crystal & space group & system & functional & remark & maximum zone-center phonon frequency (no LO-TO splitting) [cm^-1] & observed \\
\hline
Li4NCl & R-3m & -2% biaxial strain in the (0001) plane & PBEsol & without LO-TO splitting & 622 & - \\
AcH2 & Fm-3m & [111] axis strained by -2.25%, remaining dimensions unchanged & SevenNet-l3i5 (machine-learned potential) & without LO-TO splitting & 927 & - \\
wurtzite CdSe & P6_3mc & (11-20) in-plane biaxial strain of +0.8% & PET-OMAD-S (machine-learned potential) & without LO-TO splitting & 181 & - \\
ScPb2TaO6 & Amm2 & - & PBEsol & without LO-TO splitting & 745 & ScPb2TaO6 (Fm-3m): highest zone-centre phonon 830 cm⁻¹ (Raman scattering) \\
Cu2Au & Fd-3m & - & EAM (force field) & without LO-TO splitting & 371 & - \\
GeMg2Se3 & P-3m1 & - & RPBE & without LO-TO splitting & 306 & - \\
Al2PSb & P-4m2 & +1.2% shear deformation between [110] and [001] & PET-OMAD-S (machine-learned potential) & without LO-TO splitting & 386 & - \\
SnSiO4 & R-3m & - & SevenNet-l3i5 (machine-learned potential) & without LO-TO splitting & 1158 & - \\
chalcopyrite CdSnAs2 & I-42d & - & SevenNet-l3i5+D3(BJ) (machine-learned potential) & without LO-TO splitting & 209 & - \\
MgZnO2 & R-3m & +1% uniaxial strain along [11-20], other dimensions held & MACE-MPA-0 (machine-learned potential) & without LO-TO splitting & 539 & - \\
Ge3S2Se & P-3m1 & - & LDA & without LO-TO splitting & 263 & - \\
Mo2W2NbHf & Imm2 & - & PET-MAD-S 1.6 (machine-learned potential) & without LO-TO splitting & 319 & - \\
MgCr4S6 & R-3 & - & PET-OMat-S (machine-learned potential) & without LO-TO splitting & 358 & - \\
Al2ScLuO6 & Fm-3m & - & PBE & without LO-TO splitting & 898 & - \\
NaO & P4_2/mmc & - & PBEsol & doubtful: the k-mesh, or the interpolation on it, may be too coarse; without LO-TO splitting & 401 & NaO (P-62m): highest zone-centre phonon 794 cm⁻¹ (powder, Raman) \\
Sn3Ge3Si2 & P3m1 & - & LDA & without LO-TO splitting & 383 & - \\
WNb & Cmmm & [010] axis strained by +1.5%, remaining dimensions unchanged & PET-OMat-S (machine-learned potential) & without LO-TO splitting & 211 & - \\
GeSi5 & I-4m2 & -1.5% biaxial strain in the (001) plane & GFN1-xTB (tight binding) & without LO-TO splitting & 451 & - \\
SnSi7 & R3 & - & PBE & without LO-TO splitting & 459 & - \\
Mo2VHf & P2/m & - & SevenNet-l3i5 (machine-learned potential) & without LO-TO splitting & 237 & - \\
Cd8SSeTe6 & Pmm2 & - & Stillinger-Weber (force field) & without LO-TO splitting & 345 & - \\
Al2NP & P3m1 & - & PET-OMat-S (machine-learned potential) & without LO-TO splitting & 629 & - \\
AlIn2As2Sb & Imm2 & - & LDA & without LO-TO splitting & 332 & - \\
Ga2MgGeN4 & I-4 & (001) in-plane biaxial strain of +0.75% & PET-OMat-S (machine-learned potential) & without LO-TO splitting & 658 & - \\
SnP3 & R-3m & 4 GPa & PBE & without LO-TO splitting & 383 & - \\
WS2 & P63/mmc & - & vdW-DF-cx & without LO-TO splitting & 434 & highest zone-centre phonon 438 cm⁻¹ (at 300 K, by infrared reflectance, on a pressed pellet) \\
Y2GeSiO7 & Cm & - & MACE-MPA-0 (machine-learned potential) & without LO-TO splitting & 957 & - \\
PbTe & P6_3/mmc & - & GFN1-xTB (tight binding) & without LO-TO splitting & 162 & PbTe (Fm-3m): highest zone-centre phonon 31.69 cm⁻¹ (300 K, zone-centre TO phonon) \\
InScN2 & P-4m2 & - & revPBE & without LO-TO splitting & 561 & - \\
BiPb2ScO6 & Fm-3m & - & PBEsol & without LO-TO splitting & 754 & - \\
SiS2 & P4_2/nmc & - & PBE+D3(BJ) & without LO-TO splitting & 642 & SiS2 (bulk chain structure of edge-sharing tetrahedra, Ibam): highest zone-centre phonon 630 cm⁻¹ (Raman) \\
ZrHfO4 & I-4m2 & - & LDA & without LO-TO splitting & 657 & - \\